DFT results

crystal & symmetry & measured & theory & remark & E_form [eV atom⁻¹] \\
\hline
Rb₂ZrCl₆ & I4/m & - & SCAN+rVV10 & - & -2.33 \\
ordered ZnS₀.₂Se₀.₈ & I4̄ & - & DFT (PBEsol) & - & -0.69 \\
ScRh3 & Pm-3m & formation enthalpy -207 kJ/mol (give or take 0.015, by direct synthesis calorimetry) & DFT-LDA & doubtful: it includes the strain energy of another functional's geometry & -0.62 \\
Al₆NAsSb₄ & C2 & - & DFT (r2SCAN) & - & -0.32 \\
Rb₂OsF₆ & Fm3̄m & - & DFT (r2SCAN) & - & -2.48 \\
ordered InGaS₁.₅Se₁.₅ & R3 & - & r2SCAN+D3(BJ) & - & -0.65 \\
ordered In₀.₅Al₀.₅Sb₀.₅As₀.₅ & P3m1 & - & DFT-LDA & doubtful: it includes the strain energy of another functional's geometry & -0.18 \\
RuCo₃Cu & R3m & - & DFT (PBEsol) & - & 0.16 \\
CoCu₃Ni & Cm & - & hybrid DFT (HSE06) & doubtful: the cell isn't fully relaxed & 0.01 \\
Cu₂Bi₂HfO₄SeS & Cmcm & - & MS1 & doubtful: it includes the strain energy of another functional's geometry & -1.37 \\
Zr₆GeBi₂ & P6̄2m & - & DFT (r2SCAN) & - & -0.60 \\
BaCaScTaO₆ & F4̄3m & - & rSCAN & - & -3.41 \\
La₂Cu₇AgSi₄ & Cm & - & PET-OMAD-S (machine-learned potential) & - & -0.40 \\
Cs₂LiAlH₆ & Fm3̄m & - & RPA@r2SCAN & doubtful: it includes the strain energy of another functional's geometry & -0.32 \\
ordered SrBiCuS₂Te₀.₅Se₀.₅ & Amm2 & - & DFT (PBEsol) & - & -0.85 \\
Ni7Ge2Si & I4/mmm & - & hybrid DFT (HSE06) & doubtful: it includes the strain energy of another functional's geometry & -0.27 \\